monoclinic Sn7Ti3ScSbO16 (P2/m, No. 10) / r2SCAN / volume 15.7 Å³ per atom
tetragonal lanthanum disilicide (LaSi2) (P42/mmc, No. 131), (110)-oriented surface / r2SCAN / work function 3.50 eV
Hg2TlI (Cmcm) / r2SCAN+rVV10 / magnetic moment 0.00 μB per atom
rhombohedral CrB6O12 (R-3, No. 148) / HSE06 / calculated band gap 2.46 eV
ReI3 (P21/m) / HSE06 / calculated band gap 1.34 eV
PbHfO3 (Pbam), (011) surface / r2SCAN / surface energy 1.09 J/m²
monoclinic W6GdLa3O24 (C2, No. 5) / r2SCAN / formation energy -2.83 eV per atom
triclinic Mn12CP23 (P1, No. 1) / r2SCAN / volume 13.5 Å³ per atom
ordered inverse spinel MnMg2O4 / r2SCAN / calculated band gap 2.92 eV
MgBe3TeSe3 (Pmn21) / r2SCAN / formation energy -0.90 eV per atom
cubic SnMn3C (Pm-3m, No. 221) / r2SCAN / largest atomic moment 3.04 μB / magnetisation 0.00 T / size of the spin polarisation at Fermi level 0.00 % / lead of parallel spins over the best other order -86 meV per magnetic atom; vs expt.: ordered moment 2.3 μB (cubic antiperovskite, for Mn, 6 K, neutron powder diffraction), saturation moment per atom 0.234 μB (cubic antiperovskite, powder, 5 K, SQUID magnetization)
tetragonal Pd4SrNaSi4 (P4/mmm, No. 123), (001)-oriented surface, sites: 2 / RPA, on RPBE's structures / adsorption energy of H in the RPA -0.15 eV / adsorption energy of CO in the RPA -0.07 eV / adsorption energy of H less that of CO in the RPA -0.09 eV
K2PdS (Cmcm) / r2SCAN / formation energy -0.89 eV per atom
Ba2CaMoO6 (Fm-3m), (111) surface / r2SCAN / surface energy 1.15 J/m²
tetragonal NiMg2Y2 (I4/mmm, No. 139) / LDA / density 4.33 g/cm³ / states at Fermi level 0.48 per eV per atom
monoclinic YK3H6 (P21/c, No. 14) / an estimate of Ce³⁺'s light (r2SCAN+U ΔSCF and a learned potential's force constants, scaled to measurement) / estimated energy of Ce³⁺'s 5d-4f emission 1.92 eV
Li4UO5 (I4/m) / r2SCAN+rVV10 / shear modulus 58 GPa / Young's modulus 144 GPa
Ca2GaSbO6 (R3) / r2SCAN+rVV10 / bulk modulus 148 GPa
orthorhombic Ir4Hf3Si4 (Immm, No. 71) / LDA / volume 15.1 Å³ per atom
hexagonal La3CSb (P63/mmc, No. 194) / r2SCAN / magnetic moment 0.21 μB per atom
triclinic Hf3Ca2O8 (P-1, No. 2), (201)-oriented surface / r2SCAN / surface energy 0.99 J/m²
trigonal Zr2Sc3KS6 (P-3m1, No. 164) / r2SCAN / bulk modulus 89 GPa
karrooite (magnesium dititanate) (Cmcm, No. 63) / r2SCAN / density 3.66 g/cm³ / energy above competing phases -2 meV/atom / cohesive energy 6.44 eV/atom; vs expt.: density 3.66 g/cm³
BaMg9Pt2 (I41/amd) / r2SCAN / magnetic moment 0.00 μB per atom